Cs2CdSe2 (Ibam) by GGA-PBEsol => m_e* 0.25 m0
KRbMgZn2Se4 (Cm) by GGA-PBEsol => low-frequency dielectric constant 14.5
MnRuP4 (P2/m) by r²SCAN (remark: doubtful) => lowest zone-centre optic mode frequency (negative when imaginary) 184.2 1/cm
In2GaNAs2 (Imm2) by PET-OMAD-S (machine-learned potential) => Hill shear modulus 31.95 GPa, modulus of elasticity (Hill average) 83.71 GPa, Poisson's ratio from the Hill-averaged bulk and shear moduli 0.310, H_V (empirical estimate) 4.825 GPa, longitudinal sound velocity v_l (polycrystalline) 4.398 km/s, transverse wave speed c_T in a polycrystalline solid 2.308 km/s
Li2SrI4 (C2/m) by GGA-PBEsol => low-frequency dielectric constant 6.3
YZnAsO (R-3m) by r²SCAN (remark: doubtful) => m_e* 0.36 m0
TaNbTiSnS8 (P-1) by HSE12s+SOC => calculated band gap E_g 0.00 eV
D019 MoIr3, -0.75% isotropic strain within the (0001) plane by GGA-PBEsol => volume 14.1 Å³ per atom; vs expt.: unstrained MoIr3 (P63/mmc): volume 14.29 Å³/atom (diffraction)
Cr3Co6In2Ga (Immm) by GGA-PBEsol => formation energy from the elements 0.10 eV per atom
Mg3Zn2S3Se2 (Cm) by r²SCAN => m_e* 0.22 m0
Sr2BeP2 (Cmc2_1) by HSE12s => volume 24.6 Å³ per atom
Sr2Pb4Sb3As (Cm) by B3LYP => calculated band gap E_g 0.62 eV
ZrTi3Mo6Cr2 (R3m) by r²SCAN => formation energy from the elements 0.02 eV per atom
NiTe (R-3m) by r2SCAN+D3(BJ) => volume 20.9 Å³ per atom; vs expt.: NiTe (P63/mmc): volume 18.15 Å³/atom (diffraction)
TiP (Fm-3m), in the AlP lattice by HSE06 (remark: without LO-TO splitting) => highest optical phonon frequency at Γ 316 1/cm
Hg3ZnS3Te (Pm) by r²SCAN => volume 26.5 Å³ per atom